DFT results

With HSE06@PBE, we obtain for monoclinic Al6Sb5As in Pm (+3% uniaxial deformation along [100], cell otherwise fixed) a calculated E_gap of 1.2 eV. As measured, (In0.25Ga0.75)2O3 (alloy) has a band gap of 4.55 eV (film). Calculations on monoclinic InGa3O6 in Cm (pressurized to 3 GPa) with HSE06@PBE yield a calculated E_gap of 3.5 eV. With HSE06@PBE, we obtain for orthorhombic CSi3O8 in Cmmm a calculated E_gap of 4.1 eV. With HSE06, we obtain for trigonal TiNbCrN3 in P3m1 a calculated E_gap of 0.0 eV. In experiments on ZrSi (B27, Pnma), the band gap is 0 eV (metallic, no gap). Calculations on cubic ZrSi in Fm-3m with rVV10 yield a calculated E_gap of 0.0 eV. With TASK, we obtain for trigonal Mg6S5Se in P3m1 a calculated E_gap of 5.1 eV. With PBE, we obtain for trigonal HfWN2 in P-3m1 (+1% (10-10) biaxial strain) a calculated E_gap of 0.0 eV. With PBE0@PBE, we obtain for monoclinic Al2TaNbO8 in Cm a calculated E_gap of 6.4 eV. Calculations on cubic CoZrF6 in Fm-3m with r2SCAN+rVV10 yield a calculated E_gap of 0.0 eV. Calculations on tetragonal Fe2Sb in P4/nmm with r²SCAN yield a calculated E_gap of 0.0 eV. When SnSSe (alloy, P-3m1) is measured, the band gap is 1.59 eV (nanostructure, diffuse reflectance). Calculations on hexagonal SnSSe in P-6m2 (in the WSSe lattice) with HSE06 yield a calculated E_gap of 0.0 eV. In experiments on InGaP2 (phase not stated), the band gap is 1.83 eV (p-type layer in tandem cell). Calculations on InGaP2 in Aem2 with MS2 yield a calculated E_gap of 1.6 eV. Calculations on monoclinic Cd4SSeTe2 in Pm (pressurized to 0.5 GPa) with HSE06@PBE yield a calculated E_gap of 0.8 eV. Calculations on trigonal BaI2 in P-3m1 with HSE06@PBE yield a calculated E_gap of 4.5 eV. Calculations on trigonal Cs2RbPb3I9 in P-3m1 with PBE yield a calculated E_gap of 1.5 eV. With r2SCAN+D3(BJ), we obtain for ScInO3 in Cm a calculated E_gap of 3.1 eV. Calculations on trigonal PtOSe in P3m1 (in the PtOTe lattice) with PBE yield a calculated E_gap of 0.0 eV. When GaP0.5As0.5 (alloy, F-43m) is measured, the band gap is 2.05 eV. Calculations on CuAu-ordered Ga2AsP in P-4m2 with rSCAN yield a calculated E_gap of 1.5 eV. With AM05, we obtain for monoclinic RhCoCuNi in C2 a calculated E_gap of 0.0 eV. With GLLB-SC, we obtain for AlBN2 in Amm2 a calculated E_gap of 5.4 eV. With LDA, we obtain for trigonal YIn2N3 in P-3m1 a calculated E_gap of 0.9 eV. Calculations on AlBNAs in P3m1 with revTPSS yield a calculated E_gap of 0.0 eV. Calculations on rhombohedral HfPd3 in R-3m (in the HfNi3 lattice) with PBEsol yield a calculated E_gap of 0.0 eV. Calculations on LuYZrTa in Pmm2 (at 8 GPa) with PW91 yield a calculated E_gap of 0.0 eV.